1. ordered GaSe0.75S0.25 [Cm]: GW (G0W0 from PBEsol) computed electronic band gap 1.69 eV
2. AlIn2As3 [Imm2]: HSE06@PBE computed electronic band gap 1.00 eV
3. kotulskite (palladium monotelluride), (10-10) face, t_film = 10.8 Å: r²SCAN computed electronic band gap 0.00 eV; vs lab value: bulk PdTe (P63/mmc): band gap = 0 eV (a metal, no gap)
4. ZnInScSe3 [Cmcm]: HSE06 computed electronic band gap 1.85 eV
5. Al2NiTa (110) [P4/mmm], t_film = 10.0 Å: LDA computed electronic band gap 0.00 eV
6. PdMnS2 (10-10) [R-3m], t_film = 3.6 Å: HISS computed electronic band gap 0.00 eV
7. rubidium calcium chloride (RbCaCl3) [P4/mbm]: PBEsol computed electronic band gap 5.22 eV
8. Ga2AgAsSeS [C2221]: HSE06 computed electronic band gap 1.07 eV
9. NiCu2Al2, (0001) film, about 10 Å thick (on the ordered crystal's own axes), with Mg for the outermost Al: PBEsol computed electronic band gap 0.00 eV
10. TaGe [P213], (001) surface, 7.6 Å film: HSE06 computed electronic band gap 0.00 eV
11. Hf3Te (100) [I-4], t_film = 11.1 Å: HSE06 computed electronic band gap 0.00 eV
12. Sn4CdSe5, film, in (001) orientation,, ~15 Å slab cut parallel to {100} of the cubic parent structure, with Te occupying the outermost Se sites: HSE06 computed electronic band gap 0.00 eV
13. Al2CaTe4 (100) [I422], t_film = 8.0 Å: HSE06 computed electronic band gap 2.79 eV
14. AgPdSrAs2 (100) [P4/nmm], t_film = 6.6 Å: HSE06 computed electronic band gap 0.00 eV
15. TiRb2Br4Cl2 [I4/mmm]: DD-r²SCANH computed electronic band gap 3.91 eV
16. InNiBi [F-43m], (110) surface, 6.7 Å film: r²SCAN computed electronic band gap 0.00 eV
17. ZnPb3STe2Se [Pm]: HSE06 computed electronic band gap 1.22 eV
18. SrAu2Sn2 [P21/m], (010) surface, 6.9 Å film: r²SCAN+SOC computed electronic band gap 0.00 eV
19. SnHf4C2Se (11-20) [P-6m2], t_film = 8.4 Å: HSE06 computed electronic band gap 0.00 eV
20. TlPrTe2 (11-20) [R-3m], t_film = 4.5 Å: r²SCAN+SOC computed electronic band gap 0.64 eV
21. CdC4N2H4Cl2 (100) [C2/m], t_film = 17.3 Å: HISS computed electronic band gap 4.28 eV
22. MoScO2 (10-10) [R-3m], t_film = 8.7 Å: HSE06 computed electronic band gap 0.00 eV
23. GaV4MgC2 (11-20) [P-6m2], t_film = 7.3 Å: HSE06 computed electronic band gap 0.00 eV
24. Zr6CuAs2, (10-10) film, about 13 Å thick (on the ordered crystal's own axes): optPBE-vdW computed electronic band gap 0.00 eV
25. InKO2 (11-20) [P63/mmc], t_film = 5.0 Å: HISS computed electronic band gap 3.84 eV
26. V3Ti (001) [Cmcm], t_film = 6.3 Å: vdW-DF-C09 computed electronic band gap 0.00 eV
27. Ga2Cu3Sc (10-10) [P63/mmc], t_film = 10.7 Å: HISS computed electronic band gap 0.00 eV
28. Sc3GeN [P4/mbm], (101) surface, 3.5 Å film: HSE06 computed electronic band gap 0.44 eV
29. ZnLaGe [I-4m2]: HSE06 computed electronic band gap 0.00 eV
30. MnCoGe [Pnma], (010) surface, 5.6 Å film: PBEsol+DMFT computed electronic band gap 0.00 eV
31. Al2ZnMgIr4 [I4/mmm]: HSE06 computed electronic band gap 0.00 eV
32. BaPdAg2Ga4 [R-3m], (10-10) surface, 5.1 Å film: HSE06 computed electronic band gap 0.00 eV